Calculated properties

[rVV10] TiCoGe in P-62m: spin polarisation near the Fermi level = 13.74 %, largest spin moment on one atom = 0.281 μB
[r²SCAN] HfIn₆Sc₄Ti in I4/mmm, No. 139: spin polarisation near the Fermi level = 17.02 %, largest spin moment on one atom = 0.924 μB
[PBEsol] Au₂Mo₃V₃ in R32, No. 155: spin polarisation near the Fermi level = 0.06 %, shear modulus (Hill average) = 80.51 GPa, Young's modulus (Hill average) = 216.7 GPa, elastic constant C11 = 335.6 GPa, elastic constant C12 = 182.6 GPa, elastic constant C13 = 191.2 GPa
[HSE06] B19 AuTi in Pmma, No. 51, +1.5% biaxial strain in the (001) plane, other dimensions held: spin polarisation near the Fermi level = -20.99 %, largest spin moment on one atom = 1.137 μB, energy relative to the unstrained cell = 7.334 meV/atom, mean in-plane stress, positive in tension = 4.330 GPa [observed: unstrained AuTi (orthorhombic Pmma): ordered moment = 0.15 μB (for Ti, neutron diffraction)]
[HSE06] GaHfNi₂ in Fm3̄m, No. 225, on the lattice of TiNi2Ga: spin polarisation near the Fermi level = -1.08 %, largest spin moment on one atom = 0.178 μB
[PBEsol] CoO₆Sr₃ in C2/m, No. 12, on the lattice of Ba3CoO6: spin polarisation near the Fermi level = -97.25 %, largest spin moment on one atom = 1.503 μB
[r²SCAN] La2Co5NiCu4 in Cmmm: spin polarisation near the Fermi level = -40.67 %, largest spin moment on one atom = 1.729 μB, energy of mixing from LaNi3Cu2 and LaCo3Cu2 in the P6/mmm structure = 8.838 meV/atom
[PBEsol] F₆IrSn in R3̄, No. 148, on the lattice of PbIrF6 (remark: doubtful): spin polarisation near the Fermi level = -74.03 %
[r²SCAN] FeGe₂Mo₅ in P4̄m2, No. 115: spin polarisation near the Fermi level = 6.46 %, highest zone-centre vibration of the computed cell = 282.2 cm⁻¹, largest spin moment on one atom = 2.695 μB, energy of mixing from Fe3Ge and Mo3Ge in the Pm-3n structure = 111.0 meV/atom
[optB88-vdW] CrNa₂Se₄Ti in P2/m, No. 10: spin polarisation near the Fermi level = 95.26 %, largest spin moment on one atom = 3.169 μB
[HSE06] CLaSnTi₂ in P4/mmm, No. 123: spin polarisation near the Fermi level = 63.37 %, elastic constant C11 = 132.6 GPa, elastic constant C12 = 153.2 GPa, elastic constant C13 = 25.18 GPa, elastic constant C33 = 198.6 GPa, elastic constant C44 = 27.04 GPa
[r²SCAN] BaFeMnP₂ in I4̄m2, No. 119 (remark: doubtful): spin polarisation near the Fermi level = 66.26 %, largest spin moment on one atom = 3.577 μB
[PBEsol] FeNbRu₂ in I4/mmm, No. 139: spin polarisation near the Fermi level = -22.98 %, largest spin moment on one atom = 3.175 μB
[r²SCAN] CuNi₇ in Fm3̄m, No. 225: spin polarisation near the Fermi level = -75.83 %, largest spin moment on one atom = 0.780 μB
[PBEsol] Co8SiGe3 in Pm-3m (remark: doubtful): spin polarisation near the Fermi level = -22.74 %, largest spin moment on one atom = 0.231 μB
[PBEsol] Ag₃Ni in C2/m, No. 12 (remark: doubtful): spin polarisation near the Fermi level = -20.11 %
[SOGGA] Ag₈CoCu in Cmmm, No. 65, on the lattice of CoCuPt8: spin polarisation near the Fermi level = -57.54 %, largest spin moment on one atom = 1.436 μB
[r²SCAN] Co₃Mo₄RuW₂ in Amm2, No. 38: spin polarisation near the Fermi level = -39.09 %, highest zone-centre vibration of the computed cell = 257.5 cm⁻¹
[rev-vdW-DF2] InLiMn₂Sn₂ in Imma, No. 74 (remark: doubtful): spin polarisation near the Fermi level = -26.87 %
[HSE06] CInLaTi₂ in P4/mmm, No. 123: spin polarisation near the Fermi level = 47.33 %, largest spin moment on one atom = 0.915 μB
[HSE06] CoAl7 in Fm-3m, on the lattice of CoPd7 (remark: doubtful): spin polarisation near the Fermi level = -26.50 %
[r²SCAN] Ag₅Co in Cmmm, No. 65 (remark: not the ground state; doubtful): spin polarisation near the Fermi level = -13.20 %
[LAK] RhTi₃ in Fm3̄m, No. 225 (remark: not the ground state): spin polarisation near the Fermi level = -52.93 %, largest spin moment on one atom = 1.395 μB
[HSE06] Pt7Ni in Fm-3m: spin polarisation near the Fermi level = -50.66 %, shear modulus (Hill average) = 83.15 GPa, Young's modulus (Hill average) = 226.9 GPa, elastic constant C11 = 350.8 GPa, elastic constant C12 = 242.5 GPa, elastic constant C44 = 110.9 GPa
[r²SCAN-L] NdPt₃Rh₂ in Cmmm, No. 65: spin polarisation near the Fermi level = 11.18 %, largest spin moment on one atom = 2.882 μB
[HSE06] B₂CrMn in Amm2, No. 38, on the lattice of WCrB2 (remark: doubtful: the cells may be in different spin or electronic states, so their differences needn't come from the stated change): spin polarisation near the Fermi level = 47.65 %
[BEEF-vdW] CoIn₂Sc₃ in P4/mmm, No. 123, -2.4% biaxial strain in the (110) plane: spin polarisation near the Fermi level = -2.91 %, largest spin moment on one atom = 1.074 μB, mean in-plane stress, positive in tension = -3.932 GPa
[BEEF-vdW] V2Ag3Au5 in Amm2: spin polarisation near the Fermi level = 22.02 %, largest spin moment on one atom = 1.936 μB
[HSE06] BaIr in R-3m, at 8 GPa (remark: doubtful): spin polarisation near the Fermi level = -27.59 %
[PBEsol] Eu₄SeTe₃ in R3̄m, No. 166: spin polarisation near the Fermi level = 95.26 %, largest spin moment on one atom = 6.842 μB
[HLE17] CrInO₂ in R3̄m, No. 166, +1% biaxial strain in the (11-20) plane (remark: doubtful): spin polarisation near the Fermi level = 14.99 %
[r²SCAN] Ti2Cu3Ga in P4/mmm, on the lattice of Ti2Ru3Ga: spin polarisation near the Fermi level = 28.36 %, largest spin moment on one atom = 0.632 μB